Simulation summary

Formula	Symmetry	System	measured	Method	Remark	Result
chalcopyrite ZnGeAs2	I-42d	on the lattice of ZnSiAs2	unstrained ZnGeAs2 (chalcopyrite, I-42d): band gap = 1.15 eV (at Γ)	PBE+D3(BJ)	-	calculated energy band gap 0.49 eV
Mg4H7F	Amm2	uniaxial [010] strain of -1%	-	PBEsol	-	static dielectric constant κ 9.6
In2CdMg2SiO8	Cm	+0.8% (001) biaxial strain	-	PW91	-	calculated energy band gap 1.44 eV
VCaAsO6	Cm	-1% (001) biaxial strain	-	r2SCAN	-	atomic volume 14.1 A^3/atom
ZnMg2O3	P3m1	P3m1-ordered, unlike-pair fraction 33%	-	MACE-MPA-0 (machine-learned potential)	-	atomic volume 12.2 A^3/atom
Bi3Te2O	P-3m1	-	-	PBE+D3(BJ)	-	minimum optical phonon frequency ω_min at the Γ point (imaginary modes negative) 19.55 cm⁻¹
CrWGe2Si2	Amm2	+3% (001) biaxial strain	-	SevenNet-0 (machine-learned potential)	-	energy relative to the unstrained structure 18.89 meV atom⁻¹; average in-plane stress (tensile positive) 7.031 GPa
SnSiO4	P2	using the TiSiO4 cell parameters	-	AM05	doubtful	hole conductivity effective mass (directional harmonic mean) 5.438 m₀
10H-SiC	P3m1	-	volume = 10.34 Å³/atom (diffraction)	r2SCAN	-	atomic volume 10.3 A^3/atom
Al3AsSb2	Imm2	-	-	PBEsol	-	conduction-band effective mass 0.35 m₀
PtRb2F6	P-3m1	-	-	PBE	-	atomic volume 17.8 A^3/atom
Ca2LaCP	P4mm	-	-	PBEsol	-	ΔE_f -0.45 eV/atom
Sn4Ir4Eu3	I-43m	-	-	PBE+U	-	calculated gap between occupied and unoccupied bands at the sampled k-points (may overestimate the band gap, reported as 0 below 0.1 eV) 0.00 eV
B1 SrTe	-	-0.8% (001) biaxial strain	-	r2SCAN	-	hole conductivity effective mass (directional harmonic mean) 0.378 m₀; energy relative to the unstrained structure 1.539 meV atom⁻¹; average in-plane stress (tensile positive) -0.764 GPa
CaIrO3-type CoNaF3	-	-	CoNaF3 (Pnma): ordered moment = 3.4 μB (for Co, 4.2 K)	PBE+U	-	largest atomic spin magnetic moment 2.708 μB
MoW2Zr	P2/m	[001], [010] shear strain component = +4.5%	-	EAM (force field)	-	energy relative to the unstrained structure 11.87 meV atom⁻¹; τ 4.983 GPa